DFT results

PET-OMat-S (machine-learned potential) run on Zn₄S₂SeTe (P3m1, no. 156) finished: modulus of rigidity (Hill average) = 25.88 GPa, Young's modulus (Voigt–Reuss–Hill average) = 67.27 GPa, C11 = 90.24 GPa, C12 = 39.68 GPa, C13 = 33.69 GPa, C33 = 109.9 GPa
MACE-MPA-0 (machine-learned potential) run on zinc blende TaC finished: modulus of rigidity (Hill average) = 35.25 GPa, Young's modulus (Voigt–Reuss–Hill average) = 98.39 GPa, ΔE relative to the B1 phase = 548.8 meV/atom [experiment: TaC (Fm-3m): shear modulus 216 GPa (room-temperature experiment of Brown et al. 1966), Young's modulus 560 GPa]
SevenNet-l3i5 (machine-learned potential) run on ZrHfGe₂O₈ (I-4m2, no. 119) finished: modulus of rigidity (Hill average) = 83.45 GPa, Young's modulus (Voigt–Reuss–Hill average) = 219.3 GPa, C11 = 344.6 GPa, C12 = 74.64 GPa, C13 = 134.5 GPa, C33 = 421.2 GPa
Tersoff (force field) run on 2H-SiC, initial structure: wurtzite finished: modulus of rigidity (Hill average) = 190.3 GPa, Young's modulus (Voigt–Reuss–Hill average) = 452.0 GPa, C11 = 505.8 GPa, C12 = 122.8 GPa, C13 = 94.48 GPa, C33 = 534.4 GPa [experiment: SiC (alpha, P63mc): shear modulus 186 GPa (293 K); SiC (α, P63mc): Young's modulus 450 GPa (pressureless-sintered dense commercial ceramic)]
PET-OMat-S (machine-learned potential) run on GaAlPBi (Pmm2, no. 25) finished: modulus of rigidity (Hill average) = 30.74 GPa, Young's modulus (Voigt–Reuss–Hill average) = 77.20 GPa, Voigt-Reuss-Hill Poisson ratio ν_VRH = 0.256, longitudinal wave speed c_L in a polycrystal = 4.222 km s⁻¹, polycrystalline transverse sound velocity = 2.420 km s⁻¹, Debye temperature derived from elastic moduli = 268.0 K
SevenNet-l3i5 (machine-learned potential) run on TiGe₂O₆ (C2, no. 5) finished: modulus of rigidity (Hill average) = 18.02 GPa, Young's modulus (Voigt–Reuss–Hill average) = 42.38 GPa
DFT (PBEsol) run on AlInPSb (R3m, no. 160), under 3 GPa pressure finished: modulus of rigidity (Hill average) = 29.43 GPa, Young's modulus (Voigt–Reuss–Hill average) = 77.73 GPa, C11 = 119.0 GPa, C12 = 52.09 GPa, C13 = 45.10 GPa
MACE-MPA-0 (machine-learned potential) run on PbTiBa₂O₆ (P4/mmm, no. 123) finished: modulus of rigidity (Hill average) = 69.29 GPa, Young's modulus (Voigt–Reuss–Hill average) = 174.9 GPa, C11 = 216.7 GPa, C12 = 74.14 GPa, C13 = 74.30 GPa, C33 = 223.2 GPa
PW91 run on bct Si (I4/mmm) finished: modulus of rigidity (Hill average) = 47.11 GPa, Young's modulus (Voigt–Reuss–Hill average) = 118.5 GPa, C11 = 139.8 GPa, C12 = 54.38 GPa, C13 = 40.97 GPa [experiment: Si (Fd-3m): shear modulus 67 GPa (polycrystal, 298 K); Si (phase not stated): Young's modulus 165 GPa (melt-infiltrated phase in composite matrix, nanoindentation)]
DFT (PBEsol) run on cubic BaSnO3 (Pm-3m) finished: modulus of rigidity (Hill average) = 96.82 GPa, Young's modulus (Voigt–Reuss–Hill average) = 239.0 GPa, Voigt-Reuss-Hill Poisson ratio ν_VRH = 0.234, longitudinal wave speed c_L in a polycrystal = 6.249 km s⁻¹, polycrystalline transverse sound velocity = 3.682 km s⁻¹ [experiment: shear modulus 99.9 GPa (ceramic, 298 K, 95% dense), Young's modulus 244 GPa (powder, ultrasonic pulse-echo), Poisson's ratio 0.22 (cubic, ceramic, 298 K, about 95% dense, derived from measured E and G), longitudinal speed of sound 6.373 km/s (polycrystal, 95% dense, ultrasonic pulse-echo), transverse speed of sound 3.82 km/s (polycrystal, 95% dense, 295 K, ultrasonic pulse-echo)]
r2SCAN+D3(BJ) run on MgO finished: modulus of rigidity (Hill average) = 144.2 GPa, Young's modulus (Voigt–Reuss–Hill average) = 339.9 GPa, C11 = 338.8 GPa, C12 = 95.05 GPa, C44 = 161.3 GPa [experiment: shear modulus 131 GPa, Young's modulus 303.4 GPa (ceramic), C11 294 GPa (cubic), C12 95 GPa (periclase, single crystal), C44 160 GPa]
SevenNet-0 (machine-learned potential) run on GaAlBaO₃Cl₂ (P-62c, no. 190) finished: modulus of rigidity (Hill average) = 24.75 GPa, Young's modulus (Voigt–Reuss–Hill average) = 62.22 GPa, C11 = 120.0 GPa, C12 = 46.02 GPa, C13 = 9.79 GPa, C33 = 55.44 GPa
MACE-MPA-0 (machine-learned potential) run on LaS (Fm-3m, no. 225), keeping the LaSe lattice finished: modulus of rigidity (Hill average) = 27.99 GPa, Young's modulus (Voigt–Reuss–Hill average) = 70.11 GPa, C11 = 107.9 GPa, C12 = 16.77 GPa, C44 = 19.98 GPa, Voigt-Reuss-Hill Poisson ratio ν_VRH = 0.252
SevenNet-l3i5 (machine-learned potential) run on Pb5GeS4Se2 (C2/m) finished: modulus of rigidity (Hill average) = 25.05 GPa, Young's modulus (Voigt–Reuss–Hill average) = 64.71 GPa, Voigt-Reuss-Hill Poisson ratio ν_VRH = 0.292, longitudinal wave speed c_L in a polycrystal = 3.444 km s⁻¹, polycrystalline transverse sound velocity = 1.868 km s⁻¹, Debye temperature derived from elastic moduli = 207.1 K
PET-OMAD-S (machine-learned potential) run on Zn₂CdPtSc₂ (Amm2, no. 38) finished: modulus of rigidity (Hill average) = 47.05 GPa, Young's modulus (Voigt–Reuss–Hill average) = 123.0 GPa
MACE-MPA-0 (machine-learned potential) run on NiPdGeSi (Pm, no. 6) finished: modulus of rigidity (Hill average) = 55.91 GPa, Young's modulus (Voigt–Reuss–Hill average) = 146.9 GPa
MACE-MPA-0 (machine-learned potential) run on MgAgBO₃ (P6₃/mmc, no. 194) finished: modulus of rigidity (Hill average) = 33.04 GPa, Young's modulus (Voigt–Reuss–Hill average) = 90.44 GPa, Voigt-Reuss-Hill Poisson ratio ν_VRH = 0.369
SevenNet-l3i5 (machine-learned potential) run on Cd₂FeDy₄Li (R-3m, no. 166) finished: modulus of rigidity (Hill average) = 11.02 GPa, Young's modulus (Voigt–Reuss–Hill average) = 30.46 GPa, C11 = 59.74 GPa, C12 = 43.80 GPa, C13 = 26.35 GPa, C33 = 76.21 GPa
MACE-MPA-0 (machine-learned potential) run on Ni₃Pt₂Fe₃ (P4mm, no. 99) finished: modulus of rigidity (Hill average) = 83.85 GPa, Young's modulus (Voigt–Reuss–Hill average) = 220.3 GPa, C11 = 254.9 GPa, C12 = 167.7 GPa, C13 = 159.5 GPa, C33 = 292.1 GPa
SevenNet-l3i5 (machine-learned potential) run on Ti₂HfSiO₈ (Pmmm, no. 47) finished: modulus of rigidity (Hill average) = 101.4 GPa, Young's modulus (Voigt–Reuss–Hill average) = 264.8 GPa, Voigt-Reuss-Hill Poisson ratio ν_VRH = 0.306, longitudinal wave speed c_L in a polycrystal = 8.063 km s⁻¹, polycrystalline transverse sound velocity = 4.264 km s⁻¹, Debye temperature derived from elastic moduli = 644.4 K
PET-MAD-S 1.6 (machine-learned potential) run on B2 MoW (Pm-3m, no. 221) finished: modulus of rigidity (Hill average) = 96.40 GPa, Young's modulus (Voigt–Reuss–Hill average) = 252.1 GPa, C11 = 348.5 GPa, C12 = 153.6 GPa, C44 = 95.72 GPa, Voigt-Reuss-Hill Poisson ratio ν_VRH = 0.308
MACE-MPA-0 (machine-learned potential) run on ZrGeO₄ (C2/m, no. 12) finished: modulus of rigidity (Hill average) = 25.39 GPa, Young's modulus (Voigt–Reuss–Hill average) = 71.43 GPa, Voigt-Reuss-Hill Poisson ratio ν_VRH = 0.407, longitudinal wave speed c_L in a polycrystal = 5.876 km s⁻¹, polycrystalline transverse sound velocity = 2.328 km s⁻¹, Debye temperature derived from elastic moduli = 330.1 K
DFT (PBE) run on InSc₂N₃ (Immm, no. 71) finished: modulus of rigidity (Hill average) = 117.5 GPa, Young's modulus (Voigt–Reuss–Hill average) = 289.3 GPa, Voigt-Reuss-Hill Poisson ratio ν_VRH = 0.231, longitudinal wave speed c_L in a polycrystal = 7.726 km s⁻¹, polycrystalline transverse sound velocity = 4.568 km s⁻¹
MACE-MPA-0 (machine-learned potential) run on Sn₂PbCaO₆ (P4/mmm, no. 123) finished: modulus of rigidity (Hill average) = 80.95 GPa, Young's modulus (Voigt–Reuss–Hill average) = 205.6 GPa, C11 = 274.9 GPa, C12 = 86.95 GPa, C13 = 84.74 GPa, C33 = 275.5 GPa
SevenNet-0 (machine-learned potential) run on Co₈Nb₂MoTi (P3m1, no. 156) finished: modulus of rigidity (Hill average) = 48.47 GPa, Young's modulus (Voigt–Reuss–Hill average) = 135.1 GPa, C11 = 292.6 GPa, C12 = 174.3 GPa, C13 = 167.1 GPa, C33 = 291.4 GPa
MACE-MPA-0 (machine-learned potential) run on AlInO₃ (R3c, no. 161) finished: modulus of rigidity (Hill average) = 91.25 GPa, Young's modulus (Voigt–Reuss–Hill average) = 231.6 GPa, C11 = 344.3 GPa, C12 = 148.2 GPa, C13 = 84.70 GPa, C33 = 231.4 GPa
DFT (PBEsol) run on Cs2AgScF6 (Fm-3m) finished: modulus of rigidity (Hill average) = 13.67 GPa, Young's modulus (Voigt–Reuss–Hill average) = 37.51 GPa, C11 = 65.63 GPa, C12 = 40.57 GPa, C44 = 14.48 GPa
MACE-MPA-0 (machine-learned potential) run on AlAg₆Sb (Pmm2, no. 25) finished: modulus of rigidity (Hill average) = 18.13 GPa, Young's modulus (Voigt–Reuss–Hill average) = 50.29 GPa, Voigt-Reuss-Hill Poisson ratio ν_VRH = 0.387, longitudinal wave speed c_L in a polycrystal = 3.332 km s⁻¹, polycrystalline transverse sound velocity = 1.431 km s⁻¹, Debye temperature derived from elastic moduli = 181.5 K
GFN1-xTB (tight binding) run on Ti₂N (P-3m1, no. 164) (remark: doubtful: the cell is unstable against strain in DFT) finished: modulus of rigidity (Hill average) = 89.61 GPa, Young's modulus (Voigt–Reuss–Hill average) = 234.0 GPa, C11 = 308.4 GPa, C12 = 130.7 GPa, C13 = 143.9 GPa, C33 = 357.5 GPa
EAM (force field) run on Fe2CoNi (P-6m2) finished: modulus of rigidity (Hill average) = 43.99 GPa, Young's modulus (Voigt–Reuss–Hill average) = 119.9 GPa, C11 = 215.0 GPa, C12 = 156.5 GPa, C13 = 74.62 GPa, C33 = 276.1 GPa
DFT (PBEsol) run on PtKRbI₆ (F-43m, no. 216) finished: modulus of rigidity (Hill average) = 5.68 GPa, Young's modulus (Voigt–Reuss–Hill average) = 14.92 GPa, C11 = 18.06 GPa, C12 = 10.98 GPa, C44 = 7.79 GPa
SevenNet-l3i5 (machine-learned potential) run on Ba2Si (Fm-3m) finished: modulus of rigidity (Hill average) = 8.58 GPa, Young's modulus (Voigt–Reuss–Hill average) = 23.01 GPa, C11 = 46.68 GPa, C12 = 12.91 GPa, C44 = 5.25 GPa, Voigt-Reuss-Hill Poisson ratio ν_VRH = 0.341